Computed values

[PBEsol] Zn3Ni3Ge2 [Pm, #6], +1.5% biaxial strain parallel to (001), zero out-of-plane strain: average nearest-neighbor distance = 2.522 Å, shortest Ni–X distance (X in the first shell) = 2.516 Å, maximum first-shell bond length around nickel = 2.793 Å
[PBE] VWO4 [Pmn21], on the lattice of NbWO4: average nearest-neighbor distance = 1.940 Å, ⟨dNN⟩ (V site, 6-fold coordination) = 2.047 Å
[PBEsol] TiTe2, nanosheet: average nearest-neighbor distance = 2.746 Å, distance between the outermost atomic planes = 3.498 Å, a-axis length = 3.666 Å, ⟨dNN⟩ (Te site, 3-fold coordination) = 2.746 Å
[rev-vdW-DF2] ordered WSnS0.5Te3.5, nanosheet: average nearest-neighbor distance = 2.684 Å, distance between the outermost atomic planes = 9.805 Å, a-axis length = 3.643 Å, length of lattice vector b = 7.433 Å, Sn-site bond distance averaged over the first neighbor shell = 3.092 Å
[PBE] MnNi [P4/mmm, #123], at the lattice parameters of IrMn: average nearest-neighbor distance = 2.623 Å, ⟨dNN⟩ (Ni site, 12-fold coordination) = 2.635 Å
[PBE] Ti2PbSrO6 [P4/mmm, #123], at the lattice parameters of SrPbSn2O6: average nearest-neighbor distance = 2.222 Å, ⟨dNN⟩ (Ti site, 6-fold coordination) = 2.058 Å
[r2SCAN] ordered Hf0.5Ti0.5Si [P21/m, #11], +2.4% biaxial strain parallel to (001), zero out-of-plane strain: average nearest-neighbor distance = 2.575 Å, shortest Hf–X distance (X in the first shell) = 2.704 Å, maximum first-shell bond length around hafnium = 2.849 Å
[LDA] Mg3S2Se [P-3m1, #164], +2% biaxial strain parallel to (11-20), zero out-of-plane strain: average nearest-neighbor distance = 2.625 Å, shortest Se–X distance (X in the first shell) = 2.688 Å, maximum first-shell bond length around selenium = 2.706 Å
[PBE] Sn2HfS4Se2, nanosheet, +1.2% equibiaxial in-plane strain: average nearest-neighbor distance = 2.612 Å, distance between the outermost atomic planes = 3.164 Å, shortest Se–X distance (X in the first shell) = 2.702 Å, maximum first-shell bond length around selenium = 2.781 Å
[PBEsol] PtTiSi [F-43m, #216], at the lattice parameters of TiNiSi: average nearest-neighbor distance = 2.389 Å, ⟨dNN⟩ (Pt site, 8-fold coordination) = 2.389 Å
[PBEsol] CoIrMo2 [P3m1, #156], +1% biaxial strain parallel to (0001), zero out-of-plane strain: average nearest-neighbor distance = 2.598 Å, shortest Ir–X distance (X in the first shell) = 2.619 Å, maximum first-shell bond length around iridium = 2.737 Å
[PBE] W2VS5Se, nanosheet: average nearest-neighbor distance = 2.401 Å, distance between the outermost atomic planes = 3.264 Å, a-axis length = 3.208 Å, length of lattice vector b = 16.75 Å, ⟨dNN⟩ (V site, 6-fold coordination) = 2.409 Å
[PBE] ordered Mg0.75Cd0.25O [Pm-3m, #221], -1.5% biaxial strain parallel to (111), zero out-of-plane strain: average nearest-neighbor distance = 2.196 Å, shortest Cd–X distance (X in the first shell) = 2.196 Å, maximum first-shell bond length around cadmium = 2.196 Å
[PBEsol] GaSbSeTe2, nanosheet, at the lattice parameters of InSbSeTe2: average nearest-neighbor distance = 2.852 Å, distance between the outermost atomic planes = 6.382 Å, ⟨dNN⟩ (Ga site, 6-fold coordination) = 2.814 Å
[PBE] ordered GaP0.5As0.5 [P-4m2, #115], +2.25% shear deformation between [110] and [001]: average nearest-neighbor distance = 2.419 Å, shortest As–X distance (X in the first shell) = 2.457 Å, maximum first-shell bond length around arsenic = 2.477 Å
[LDA] Fe2BiScO6 [R3, #146], -4.5% biaxial strain parallel to (0001), zero out-of-plane strain: average nearest-neighbor distance = 1.913 Å, shortest Bi–X distance (X in the first shell) = 2.224 Å, maximum first-shell bond length around bismuth = 2.404 Å
[PBE] ordered BaZr0.5Ti0.5O3 [P4/mmm, #123], -2.4% biaxial strain parallel to (110), zero out-of-plane strain: average nearest-neighbor distance = 2.165 Å, shortest Zr–X distance (X in the first shell) = 2.030 Å, maximum first-shell bond length around zirconium = 2.121 Å
[rVV10] Ga2Se2Te [R-3m], on the lattice of Sb2Se2Te: average nearest-neighbor distance = 2.796 Å, ⟨dNN⟩ (Ga site, 6-fold coordination) = 2.937 Å
[PBE+D3(BJ)] Hf2S2TeSe [P3m1], +2.4% biaxial strain in the (0001) plane, other dimensions held: average nearest-neighbor distance = 2.631 Å, shortest Se–X distance (X in the first shell) = 2.694 Å, maximum first-shell bond length around selenium = 2.698 Å
[r2SCAN] beta-Bi2O3: average nearest-neighbor distance = 2.120 Å, a-axis length = 7.851 Å, cell length c = 5.626 Å, minimum distance from Bi to any other atom = 2.114 Å [lab value: a = 7.739, c = 5.636 Å (diffraction)]
[PBEsol] HfBaN2 [R3m, #160], +2.4% biaxial strain parallel to (0001), zero out-of-plane strain: average nearest-neighbor distance = 2.146 Å, shortest Ba–X distance (X in the first shell) = 2.512 Å, maximum first-shell bond length around barium = 2.512 Å
[PBE] AgCoAl3 [R3m] (remark: doubtful): average nearest-neighbor distance = 2.650 Å, cell length c = 32.91 Å
[PBEsol] TiPtSi2 [Pm], +3% uniaxial strain along [100], other dimensions held: average nearest-neighbor distance = 2.506 Å, shortest Ti–X distance (X in the first shell) = 2.547 Å, maximum first-shell bond length around titanium = 3.116 Å
[PBE+D3(BJ)] SnSTe [R3m, #160], at the lattice parameters of WSTe: average nearest-neighbor distance = 2.693 Å, ⟨dNN⟩ (Sn site, 6-fold coordination) = 2.836 Å